Simulation summary

r2SCAN+rVV10 gives a (010)-oriented surface of Cu₂SnTe₃ in Imm2 an E_vac − EF of 4.55 eV. r2SCAN+U predicts that orthorhombic gadolinium chromite has a bulk modulus B of 203 GPa. r2SCAN meta-GGA gives BaSr₇Cr₈O₃₂ in P1 a formation energy of -2.55 eV/atom. r2SCAN, against HSE06's band edges predicts that a vanadium dopant on a silicon site in 6H-silicon carbide has a donor ionization energy of 1.38 eV, an acceptor transition level relative to the valence band maximum of 2.24 eV, a defect emission peak energy of 1.23 eV and a classical energy barrier to non-radiative capture at the defect of 1.27 eV. r2SCAN meta-GGA gives Hᵢ in Hg₂SnSiP₄ in I-4 (remark: may include the filling of a band) a binding energy of an extra hydrogen atom to the host lattice of -1.15 eV. r2SCAN meta-GGA gives TlAgTe₂ in P4/nmm a calculated density of 7.72 g/cm³, an energy relative to competing phases of -3 meV per atom, an atomization energy per atom of 2.57 eV/atom and a D(EF) of 0.45 per eV per atom. r2SCAN meta-GGA gives Pb₈PdSn₇Te₁₆ in Cm a formation energy of -0.34 eV/atom. GGA-PBEsol gives Y₅SbTe₄ in I4/m a volume per atom of 28.2 Å3/atom. r2SCAN meta-GGA predicts that Zr₃AlO in Cmcm has a formation energy of -1.42 eV/atom. r2SCAN meta-GGA gives Na₂Mo₃Te₃O₁₆ in C2 a volume per atom of 14.1 Å3/atom. Experiment gives it a volume of 14.07 Å³/atom (293 K, diffraction). r2SCAN meta-GGA gives a (11-21)-oriented surface of SrPt₃Cu₂ in P6/mmm a surface formation energy of 1.53 J/m². r2SCAN+D4 predicts that TbHg2 in P6/mmm has a shear modulus of 36 GPa and a Young's modulus of 94 GPa. r2SCAN meta-GGA predicts that chalcopyrite CaGeN₂ has a shear modulus of 55 GPa and a Young's modulus of 143 GPa. r2SCAN meta-GGA gives Zr₄InGe₇ in Pmm2 a shear modulus of 69 GPa and a Young's modulus of 169 GPa. HSE06 hybrid DFT predicts that simmonsite Na₂LiAlF₆ has a calculated smallest valence-to-conduction band separation at the same k-point of 10.05 eV. r2SCAN+U+rVV10 gives CoCrTeO₆ in P2₁2₁2 a volume per atom of 12.3 Å3/atom.